Computed values

Calculations on zincblende magnesium telluride with HSE06 yield a theoretical lowest direct bandgap of 3.251 eV. Measurements on MgTe (F-43m) find a band gap of 3.5 eV (quoted in the Experimental column of Table 1).